DFT results

laurite (ruthenium(IV) sulfide) was studied in r²SCAN+D3(BJ), where its a equals 5.606 Å, its D_calc equals 6.229 g/cm^3, its mean NN distance equals 2.231 Å and its closest interatomic contact involving ruthenium equals 2.350 Å. Experiment gives RuS2 (Pa-3) a = 5.6 Å (pyrite, 298 K, X-ray diffraction) and a density of 6.23 g/cm³ (pyrite).
orthorhombic Y-Cu-Ga compound Y2Cu2Ga [#65] was studied in r2SCAN, where its a equals 4.122 Å, its length of lattice vector b equals 13.50 Å, its length of lattice vector c equals 3.571 Å, its D_calc equals 6.262 g/cm^3 and its mean NN distance equals 2.690 Å.
Within PBEsol, hexagonal Tm-Zn-Al compound TmZnAl [#194] is found to have an a of 4.484 Å, a length of lattice vector c of 6.826 Å, a D_calc of 7.302 g/cm^3 and a mean NN distance of 2.759 Å.
Within r²SCAN+D3(BJ), monoclinic C2H5Cl [#14] (at p = 2 GPa) is found to have an a of 5.019 Å, a length of lattice vector b of 9.210 Å, a length of lattice vector c of 7.247 Å, a D_calc of 1.523 g/cm^3, a mean NN distance of 1.177 Å and a minimum distance from H to its nearest neighbors of 1.084 Å. Measurements on C2H5Cl (P21/c) find a = 5.282, b = 9.815 Å (single crystal, 100 K, single-crystal X-ray diffraction, on the paper's own axes).
Within HSE06, tetragonal ordered W0.75Mo0.25O3 [#107] (+1% isotropic strain within the (110) plane) is found to have an a of 7.478 Å, a length of lattice vector c of 8.068 Å, a D_calc of 6.181 g/cm^3, a mean NN distance of 1.806 Å, a minimum distance from O to its nearest neighbors of 1.695 Å and a longest O bond length in the first coordination shell of 1.898 Å.
Within PBEsol, rhombohedral Ti-Ta-Co compound Ti3TaCo4 [#166] is found to have an a of 4.106 Å, a length of lattice vector c of 21.16 Å, a D_calc of 9.034 g/cm^3 and a mean NN distance of 2.466 Å.
triclinic lanthanum sodium bismuth sulfide (LaNa2BiS4) [#2] (-3% uniaxial strain parallel to [001]) was studied in r2SCAN, where its a equals 8.232 Å, its length of lattice vector b equals 8.279 Å, its length of lattice vector c equals 8.900 Å, its D_calc equals 4.480 g/cm^3, its mean NN distance equals 2.829 Å and its minimum distance from Na to its nearest neighbors equals 2.814 Å.
Within r2SCAN, ScTiPbN [P-3m1] (P-3m1 order with 0% unlike pairs) is found to have an a of 3.271 Å, a length of lattice vector c of 14.07 Å, a D_calc of 8.003 g/cm^3 and a mean NN distance of 2.392 Å.
tetragonal diiron silicide [#123] (in the ferromagnetic phase) was studied in PBEsol, where its a equals 2.770 Å, its length of lattice vector c equals 8.175 Å, its D_calc equals 7.403 g/cm^3 and its mean NN distance equals 2.370 Å. As measured, Fe2Si (phase not stated) has a density of 7 g/cm³.
Within rVV10, triclinic C18H10F3NO6S4 [#2] (at p = 1 GPa) is found to have an a of 7.784 Å, a length of lattice vector b of 7.798 Å, a length of lattice vector c of 16.28 Å, a D_calc of 1.911 g/cm^3, a mean NN distance of 1.280 Å and a minimum distance from O to its nearest neighbors of 1.223 Å. Experimentally, C18H10F3NO6S4 (P-1) has a = 7.893, b = 8.096, c = 16.569 Å (single crystal, 300 K, single-crystal X-ray diffraction, on the paper's own axes).
Within r2SCAN, orthorhombic scandium disilicide [#63] is found to have an a of 3.741 Å, a length of lattice vector b of 14.76 Å, a length of lattice vector c of 3.670 Å, a D_calc of 3.314 g/cm^3, a mean NN distance of 2.571 Å and a closest interatomic contact involving scandium of 2.734 Å.
Within HSE06+D3, triclinic C8H10BrNO [#2] is found to have an a of 5.062 Å, a length of lattice vector b of 9.299 Å, a length of lattice vector c of 9.382 Å, a D_calc of 1.743 g/cm^3 and a mean NN distance of 1.173 Å.